First-principles data

Q: What does r2SCAN give for Rh2KTe2 (No. 139)?
A: The bulk elastic modulus is 41 GPa.

Task: estimate the r2SCAN result for Mn3GdB2 (No. 191).
Answer: bulk elastic modulus 106 GPa

Q: What does r2SCAN give for Sn4Pd (No. 68)?
A: The bulk elastic modulus is 64 GPa.
In the lab, it shows a bulk modulus of 89 GPa (powder).

Q: What does r2SCAN give for A15 GaMo3 (No. 223)?
A: The bulk elastic modulus is 244 GPa.